Calculations on SrNa2GeS4 [R3c] with revPBE+D3 yield a V/N of 22.3 Å3/atom. When SrNa2GeS4 (R3c) is measured, the volume is 23.15 Å³/atom (296 K, diffraction).
With RPBE, we obtain for kotoite (Mg3B2O6) a formation energy per atom of -2.49 eV atom⁻¹.
With r²SCANh, we obtain for GdAs [Fm-3m] a V/N of 25.6 Å3/atom. Measurements on it find a volume of 25.08 Å³/atom (diffraction).
With AM05, we obtain for L12 Rh3Ta a formation energy per atom of -0.62 eV atom⁻¹.
Calculations on demicheleite-(I) (BiSI) with r²SCAN+rVV10 yield a V/N of 30.9 Å3/atom. When it is measured, the volume is 29.62 Å³/atom (diffraction).
With B3LYP, we obtain for DyCuGe [P63mc] a formation energy per atom of -0.73 eV atom⁻¹.
With RPBE, we obtain for monazite EuPO4 a bulk elastic modulus of 73 GPa. As measured, it has a bulk modulus of 127 GPa (polycrystal).
With DFT-PBE, we obtain for MnWO4 [P2/c] a length of lattice vector a of 4.793 Å, a unit cell dimension b of 5.813 Å, a lattice constant c of 5.019 Å and a lattice angle β of 91.18 deg. Experiment gives it a = 4.824, b = 5.75, c = 4.99 Å (on the paper's own axes).
Calculations on AlB2-type ZrB2 with MS2 yield an elastic stiffness c33 of 438 GPa, an elastic stiffness c44 of 268 GPa and an elastic stiffness c66 of 271 GPa. As measured, ZrB2 (P6/mmm) has a C33 of 436.1 GPa (single crystal, 300 K), a C44 of 248 GPa (hexagonal) and a C66 of 255.4 GPa (single crystal, 300 K, rectangular parallelepiped resonance).
Calculations on antifluorite K2S with rev-vdW-DF2 yield a computed smallest valence-to-conduction band separation at the same k-point of 2.44 eV.
Calculations on In2Te3 [Imm2] (on the r2SCAN+rVV10 structure) with QSGW yield a computed smallest valence-to-conduction band separation at the same k-point of 1.40 eV. As measured, In2Te3 (F-43m) has a smallest direct gap of 1.14 eV (298 K).
With MACE-MPA-0 (a learned potential that was trained on PBE), at its own relaxed structure and not DFT's, we obtain for Heusler GaNbNi2 [Fm-3m] a V/N of 13.5 Å3/atom.
With DFT-PBEsol, we obtain for pyrite-type RhSe2 a formation energy per atom of -0.46 eV atom⁻¹.
Calculations on InNaSe2 [R-3m] with DFT-HSE06 yield a computed smallest valence-to-conduction band separation at the same k-point of 2.14 eV.
With DFT-HSE06, we obtain for Sn2Ir [Fm-3m] a formation energy per atom of -0.38 eV atom⁻¹.
With r²SCAN+D4, we obtain for TaCl3 [C2/m] a formation energy per atom of -1.49 eV atom⁻¹. Experiment gives TaCl3 (phase not stated) a formation enthalpy of -553.5 kJ/mol, or -1.434 eV/atom (298 K).
With vdW-DF3-opt2, we obtain for α-Al2O3 [R-3c] a bulk elastic modulus of 241 GPa. Experiment gives it a bulk modulus of 251 GPa (trigonal, polycrystal, 293 K).
Calculations on chalcopyrite AlAgS2 with r²SCAN+D3 yield a computed smallest valence-to-conduction band separation at the same k-point of 2.57 eV. As measured, it has a band gap of 3.13 eV (single crystal, room-temperature gap).
With B3LYP, we obtain for orthorhombic Ni3La4O10 [Cmce] a total magnetic moment per atom of 0.24 μ_B/atom.
Calculations on Ba(IO3)2·H2O [C2/c] with optB88-vdW yield a computed smallest valence-to-conduction band separation at the same k-point of 3.65 eV.
Calculations on TlTiO(PO4) [Pna21] with B3LYP yield a high-frequency dielectric constant ε∞ of 3.78.
Calculations on rhombohedral Bi with r²SCAN0 yield a Debye temperature of 129 K. Experimentally, it has a Debye temperature of 119 K (0 K).
With r²SCANh, we obtain for AlB2-type VB2 a bulk elastic modulus of 308 GPa. Experiment gives it a bulk modulus of 322 GPa.
With HSEsol, we obtain for dioptase (CuSiO3·H2O) (remark: in its own antiferromagnetic order) a total magnetic moment per atom of 0.00 μ_B/atom.
With DFT-PBEsol, we obtain for TeI4 [I41/amd] a computed smallest valence-to-conduction band separation at the same k-point of 1.50 eV.
Calculations on WOCl4 [I4] with HSEsol (remark: the highest of several in any direction) yield a LO(Γ) frequency of 958 1/cm.
Calculations on wolframite-type TaInO4 with rev-vdW-DF2 yield a length of lattice vector a of 4.856 Å, a unit cell dimension b of 5.836 Å, a lattice constant c of 5.193 Å and a lattice angle β of 91.27 deg. In the lab, it shows a = 4.826, b = 5.775, c = 5.155 Å (wolframite, powder XRD, on the paper's own axes).
With r²SCAN+D4, we obtain for CuBaSeF [P4/nmm] a computed energy gap of 1.72 eV. When CuBaSeF (P4/nmm) is measured, the band gap is 3.0 eV (P4/nmm, 298 K, bulk, undoped).
Calculations on Pd(IO3)2 [Pbca] with DFT-PBEsol yield a computed smallest valence-to-conduction band separation at the same k-point of 1.13 eV.
With BEEF-vdW, we obtain for C15 Rh2Lu [Fd-3m] a total magnetic moment per atom of 0.00 μ_B/atom.
With vdW-DF3-opt2, we obtain for 1T-ZrS2 a V/N of 22.2 Å3/atom.
With DFT-r2SCAN, we obtain for kagome-staircase V2Ni3O8 a bulk elastic modulus of 146 GPa. In the lab, V2Ni3O8 (Cmce) shows a bulk modulus of 139 GPa (kagome staircase, orthorhombic, 298 K, third-order Birch-Murnaghan fit, hydrostatic data up to 7.6 GPa, synchrotron powder XRD).